According to DFT-PBEsol, a sheet of Sc2In2SeTe5 (remark: doubtful) has an E<sub>vac</sub> − E<sub>VBM</sub> of 5.49 eV.
At the DFT-PBEsol level, CdHgZn6S8 [P3m1] shows a lowest optical phonon frequency at Γ (imaginary shown as negative) of 20.24 cm-1.
At the revPBE level, hcp magnesium [#194] shows a density of electronic states g(E) within roughly 0.2 eV on either side of the Fermi level of 0.404 states/eV per atom, a Fermi-surface average of v<sub>F</sub> of 9.360 10⁵ m/s, an arithmetic mean of the Voigt and Reuss shear moduli of 20.08 GPa, a Young's modulus (Voigt–Reuss–Hill average) of 50.81 GPa, an elastic modulus C<sub>11</sub> of 59.92 GPa and an elastic modulus C<sub>12</sub> of 24.07 GPa. In experiments on it, the shear modulus is 17.3 GPa (A3, 298 K), the Young's modulus is 44.8 GPa (hcp), the C11 is 59.7 GPa (experimental value quoted from the AIP Handbook) and the C12 is 26.2 GPa (experimental value quoted from the AIP Handbook).
At the DFT-PBE level, a nanosheet of SnCdSeTe (remark: doubtful) shows a CBM depth below vacuum of 3.78 eV.
According to DFT-PBEsol, ordered Ga<sub>0.5</sub>Al<sub>0.5</sub>N [#156] (+2.4% equibiaxial strain in (0001), other strain components zero) has a conduction-band effective mass of 0.22 m0.
According to DFT-PBEsol, silica [#141] (at a pressure of 4 GPa) has a theoretical bandgap of 6.31 eV. Measurements on SiO2 (quartz, P3121) at ambient pressure find a band gap of 9.0 eV (approximate).
At the PBE+D3(BJ) level, Hf3TiS8 [P2/m] (remark: without LO-TO splitting) shows a top zone-centre optical mode of 342 cm-1.
According to DFT-r2SCAN, anatase-type tin dioxide (biaxially strained by -1.2% in the (001) plane) (remark: doubtful) has a hole effective mass (harmonic mean over directions) of 3.784 m0.
At the TPSS level, L12 TiAl3 [Pm-3m] shows a density of electronic states g(E) within roughly 0.2 eV on either side of the Fermi level of 0.577 states/eV per atom.
At the DFT-PBE level, a sheet of InOCl (-1.2% biaxial strain in its plane) shows an E<sub>vac</sub> − E<sub>VBM</sub> of 7.66 eV.
At the DFT-PBE level, InGaSb2 [P3m1] shows a compression modulus of 39 GPa.
At the DFT-PBEsol level, zinc-blende CdS [F-43m] (at 4 GPa) (remark: doubtful) shows an average electronic part of the relative permittivity of 6.346 and a n<sub>avg</sub> (long-wavelength limit, mean over directions) of 2.519. Measurements on CdS (hawleyite, F-43m) at ambient pressure find a refractive index of 2.5 (at 589 nm). Measurements on CdS (zincblende, F-43m) at ambient pressure find an electronic permittivity of 5.27.
According to PET-OMAD-S (machine-learned potential), Ga<sub>3</sub>P<sub>2</sub>As [#115] (+0.75% [100] uniaxial strain) has a cell volume per atom of 21.0 A^3/atom.
At the DFT-PBEsol level, WNbO4 [Cmmm] shows a density of electronic states g(E) within roughly 0.2 eV on either side of the Fermi level of 0.499 states/eV per atom.
At the DFT-HSE06 level, a nanosheet of ordered In<sub>0.75</sub>Ga<sub>0.25</sub>Te shows a theoretical bandgap of 1.91 eV.
According to MACE-MPA-0+D3(BJ) (machine-learned potential), K3Mo2Cl9 [P63/mmc] (+2.4% biaxial strain in the (0001) plane) has a cell volume per atom of 26.9 A^3/atom. Experimentally, unstrained K3Mo2Cl9 (P63/m) has a volume of 25.91 Å³/atom (diffraction).
At the SCAN level, ReSTe [#160] (remark: doubtful: it includes the strain energy of another functional's geometry) shows a formation enthalpy of 0.00 eV per atom.
According to PBE+D3(BJ), Janus SnSSe [#156] has an elastic modulus C<sub>13</sub> of 15.90 GPa, an elastic modulus C<sub>33</sub> of 31.74 GPa, an elastic modulus C<sub>44</sub> of 11.28 GPa and a Poisson's ratio from the Hill-averaged bulk and shear moduli of 0.247.
According to PBE+U, Mn3As4O6F6 [I-43m] has a formation enthalpy of -2.22 eV per atom.
According to B3LYP, BaAg<sub>2</sub>ZrTe<sub>4</sub> [#35] has a theoretical direct gap E<sub>g</sub>,dir of 2.687 eV.
According to DFT-PBE, orthorhombic copper germanium selenide (biaxially strained by -0.5% in the (001) plane) has a cell volume per atom of 22.4 A^3/atom. Experiment gives unstrained Cu2GeSe3 (Cc) a volume of 21.48 Å³/atom (293 K, diffraction).
At the r2SCAN+rVV10 level, Cd4SeTe3 [Pmm2] (-1.5% biaxial strain in the (100) plane) shows a theoretical direct gap E<sub>g</sub>,dir of 0.968 eV.
According to HSE06@PBE, ordered Sn<sub>0.5</sub>Ge<sub>0.5</sub>N [#46] has a theoretical bandgap of 1.09 eV.
According to TPSS, VW<sub>2</sub>Si<sub>6</sub> [#12] (remark: doubtful: it includes the strain energy of another functional's geometry) has a formation enthalpy of -0.45 eV per atom.